Calculated properties

When ZnSnO₃ (No. 12) (-3% uniaxial deformation along [001]) is calculated with LDA, the V/N is 12 Å³/atom.

Measurements on H2NiO2 (P-3m1) find a volume of 7.80 Å³/atom (293 K, diffraction). We ran rev-vdW-DF2 on H₂NiO₂ (No. 164) and found that its V/N is 8 Å³/atom.

Measurements on PtAs2 (Pa-3) find a volume of 17.71 Å³/atom (diffraction). When pyrite-type PtAs₂ is calculated with GGA-PBE, the V/N is 19 Å³/atom.

When AsI3 (R-3) at ambient pressure is measured, the volume is 40.19 Å³/atom (diffraction). When AsI₃ (No. 148) (at 2 GPa) is calculated with LDA, the V/N is 32 Å³/atom.

When ordered Ge₀.₅Si₀.₅AsCl (No. 5) (under biaxial strain of +0.75% in the (001) plane) is calculated with PBE+D3(BJ), the V/N is 30 Å³/atom.

We ran MACE-MPA-0 (machine-learned potential) on Sr2HfZrO6 (P4/m) and found that its V/N is 14 Å³/atom.

When unstrained BaTiO3 (Pm-3m) is measured, the volume is 12.87 Å³/atom (diffraction). We ran GGA-PBEsol on cubic perovskite BaTiO₃ (under biaxial strain of -0.75% in the (001) plane) and found that its V/N is 13 Å³/atom.

When B₄Al₄NP₇ (No. 8) is calculated with GGA-PBE, the V/N is 15 Å³/atom.

We ran MACE-MPA-0 (machine-learned potential) on HfZr3Ti2N6 (Amm2) and found that its V/N is 11 Å³/atom.

When HfTa₂MoC₄ (No. 160) (-1.5% uniaxial deformation along [1-100]) is calculated with GGA-PBEsol, the V/N is 11 Å³/atom.

As measured, ScN (Fm-3m) has a volume of 11.39 Å³/atom (diffraction). When rock-salt ScN (Fm-3m) is calculated with rSCAN, the V/N is 11 Å³/atom.

When KMgNiO₆I (No. 149) is calculated with r²SCAN, the V/N is 15 Å³/atom.

We ran GGA-PBEsol on W₅Mo₂N₇ (No. 187) (-2% uniaxial deformation along [0001]) and found that its V/N is 10 Å³/atom.

When Fe7Co5Ni2 (P2/m) (-1% biaxial strain in the (001) plane) is calculated with GGA-PBEsol, the V/N is 11 Å³/atom.

When Ti₃NbCo₁₂ (No. 65) (under biaxial strain of -2.25% in the (010) plane) is calculated with GGA-PBEsol, the V/N is 11 Å³/atom.

When ordered CuI₀.₂₅Cl₀.₇₅ (No. 215) (under biaxial strain of -1% in the (111) plane) is calculated with optB88-vdW, the V/N is 21 Å³/atom.